Task: estimate the PBE result for a (0 1 0)-oriented orthorhombic ordered W0.75Mo0.25Si2 surface [No. 65] (3.9 Å slab).
Answer: density of states within about 0.2 eV of the Fermi energy 1.124 states/eV per atom

Q: What does PBEsol give for Th2SiGeO8 [I-4m2]?
A: The bulk modulus is 170 GPa.

Q: What does PET-OMat-S (machine-learned potential) give for a (0 0 1)-oriented cubic MnS2 surface [No. 205] (11.0 Å slab)?
A: The surface energy γ is 0.92 J/m2.

Q: What does PBEsol give for a neutral Ga vacancy in GaAlO3 [R32] (40-atom cell)?
A: The calculated width of the largest electronic gap close to E_F is 3.408 eV and the calculated energy gap between occupied and unoccupied states is 0.000 eV.
In experiments on GaAlO3 (alloy, R-3c), the band gap is 6.45 eV (film, XPS energy-loss onset).

Task: estimate the PBEsol result for the Cr_Cd defect in monteponite (CdO) (x_Cr = 25%) (remark: doubtful: the moment doesn't fit the electron count, so bands are partly filled on this k-mesh).
Answer: calculated energy gap between occupied and unoccupied states 0.000 eV

Q: What does LDA give for Li2N2SO5 [C2] (remark: doubtful: the cell and its end members may not have kept one structure)?
A: The E_mix (ref. LiNO3 and LiNS3, both R-3c) is 78.38 meV atom⁻¹.

Task: estimate the PBEsol result for the (010) surface of SrCaZn4P4 [C2/m] (8.0 Å film).
Answer: ionisation energy 4.06 eV

Task: estimate the PBE result for MgAgAs-type LuNiSb (remark: doubtful: it includes the strain energy of another functional's geometry).
Answer: ΔH_f -0.82 eV per atom

Q: What does HSE06 give for a (0 1 0)-oriented orthorhombic ordered Mg0.25Cd0.75O surface [No. 38] (8.6 Å slab)?
A: The calculated minimum direct band gap is 1.935 eV.

Task: estimate the LDA result for the Si_Al defect (site 3 of 4) in trigonal ordered AlTe0.25Se0.25S0.5 [No. 156] (1/16 substitution) (remark: doubtful).
Answer: total spin moment m_s of the cell 0.000 Bohr magnetons and largest on-site spin moment 0.000 Bohr magnetons

Q: What does PBEsol give for the V_Si^{0} defect (site 2 of 4) in trigonal ordered Si0.5Ge0.5 [No. 156] (32-atom simulation cell, Si-rich chemical potentials) (remark: doubtful: it includes the strain energy of another functional's geometry)?
A: The formation enthalpy is 2.51 eV.

Q: What does PBE give for tetragonal NiCuAl2 [No. 123]?
A: The ΔH_f is -0.44 eV per atom.

Q: What does optB88-vdW give for the V_Cu^{0} defect in monoclinic Ti2W2Cu [No. 8] (simulation box of 25 atoms)?
A: The density of states within about 0.4 eV of the Fermi energy is 0.985 states/eV per atom.

Q: What does SevenNet-0+D3(BJ) (machine-learned potential) give for orthorhombic AuAlSe2 [No. 31]?
A: The Hill-averaged shear modulus G_H is 15.47 GPa, the VRH-averaged elastic modulus E is 40.37 GPa and the isotropic Poisson ratio (VRH) is 0.305.

Q: What does LDA give for a sheet of WSTe [R3m] (2 layers) (remark: doubtful)?
A: The ionisation energy is 5.94 eV.

Q: What does revTPSS give for the Sc_Ti defect in rock-salt TiC (1/16 substitution)?
A: The density of states within about 0.4 eV of the Fermi energy is 0.164 states/eV per atom.

Task: estimate the PBEsol result for Al substituting for Pb (site 1 of 3) in Pb5SeTe4 [R-3m] (6.67% Al).
Answer: lattice parameter a 4.477 Å, lattice constant c 54.65 Å, average bond length at the dopant site (6 nearest neighbors) 2.918 Å and relative change in volume per atom -1.948 %

Q: What does PBEsol give for a (0 1 0)-oriented orthorhombic Ta2MoCN2 surface [No. 38] (4.5 Å slab)?
A: The workfunction is 4.43 eV.

Q: What does PBEsol give for a sheet of GeSe?
A: The ionisation energy is 4.59 eV.

Task: estimate the PBE+D3(BJ) result for the Ta_Nb defect (site 4 of 4) in trigonal ordered NbS1.5Se0.5 [No. 156] (x_Ta = 8.33%) (remark: doubtful).
Answer: density of states within about 0.4 eV of the Fermi energy 0.682 states/eV per atom

Q: What does PBEsol give for a (11-20)-oriented trigonal ordered GaAs0.5Sb0.5 surface [No. 156] (10.6 Å slab)?
A: The electron affinity (EA) is 4.06 eV.

Q: What does PBEsol+D3(BJ) give for orthorhombic ordered Mg0.5Zn0.25Hg0.25Se0.25Te0.75 [No. 39] (remark: doubtful: it includes the strain energy of another functional's geometry)?
A: The E_mix (ref. Mg2Hg2SeTe3 and Mg2Zn2SeTe3, both Pmm2) is -4.097 meV atom⁻¹.

Task: estimate the r²SCAN result for greenockite (CdS).
Answer: mean atomic volume 25.4 Å3/atom
In experiments on it, the volume is 25.12 Å³/atom (diffraction).

Task: estimate the PET-OMAD-S (machine-learned potential) result for a (11-20)-oriented rhombohedral CaPbS2 surface [No. 166] (4.1 Å slab).
Answer: surface energy γ 0.44 J/m2